DFT results

PBEsol gives rubidium hexafluorocobaltate(III) (I4/mmm, no. 139) a formation enthalpy of -2.35 eV per atom.

MACE-MPA-0 (machine-learned potential) gives MnPtP (P-62m, no. 189) a volume of 14.5 Å^3/atom.

revPBE gives ZrSiC2 (P63mc, no. 186) an electron effective mass of 0.48 mₑ.

PBEsol gives ψ-Au3In2 an a of 4.591 Å, a lattice parameter c of 5.662 Å, a density of 13.18 g/cm^3 and an average nearest-neighbor distance ⟨dNN⟩ of 2.781 Å. Experiment gives it a = 4.537, c = 5.659 Å (X-ray diffraction).

LAK predicts that Li5TaSe5 (C2/m, no. 12) (remark: doubtful) has a reciprocal of the direction-averaged inverse hole effective mass of 0.764 mₑ.

LDA gives SnGe (C2/m) (+4.5% biaxial strain in the (010) plane) a frequency of the lowest Γ-point optical mode (negative values denote imaginary frequencies) of 42.61 cm-1.

PBE+rVV10L gives Bi2Te3-type diindium tritelluride a DOS within ~0.2 eV of EF of 0.292 states/eV per atom.

PET-MAD-S 1.6 (machine-learned potential) gives AlCu (R-3m, no. 166) a volume of 13.4 Å^3/atom. As measured, AlCu (C2/m) has a volume of 14.03 Å³/atom (diffraction).

EAM (force field) predicts that Ti3CuAl2 (P2/m, no. 10) (+2% biaxial strain in the (001) plane, other dimensions held) has an energy difference ΔE with respect to the unstrained lattice of 8.311 meV per atom and a mean in-plane stress σ∥ (positive = tensile) of 3.599 GPa.

PBE predicts that Pb2ZrTiO6 (P4/mmm) has a formation enthalpy of -2.35 eV per atom.

EAM (force field) predicts that Ta2Mo3Co3 (Amm2, no. 38) (at 3 GPa) has a volume of 14.4 Å^3/atom.

PBEsol+U gives HfZrTi2O8 (C222, no. 21) (-0.75% biaxial strain in the (001) plane) an energy difference ΔE with respect to the unstrained lattice of 0.874 meV per atom and a mean in-plane stress σ∥ (positive = tensile) of -1.466 GPa.

r2SCAN gives manganese pyroantimonate (Fd-3m, no. 227) a maximum spin magnetic moment on a single atom of 4.590 μB.

PET-OMat-S (machine-learned potential) predicts that cubic calcium zirconium oxide has a frequency of the lowest Γ-point optical mode (negative values denote imaginary frequencies) of -169.7 cm-1.

PET-OMAD-S (machine-learned potential) gives SnGeO4 (Pmn21, no. 31) a volume of 10.8 Å^3/atom.

SevenNet-l3i5 (machine-learned potential) predicts that InLiO (P4/mmm, no. 123) has a Hill-averaged shear modulus GH of 51.62 GPa, a Young's modulus E in the Hill approximation of 128.8 GPa and a highest Γ-point phonon frequency of the simulation cell of 430.1 cm-1.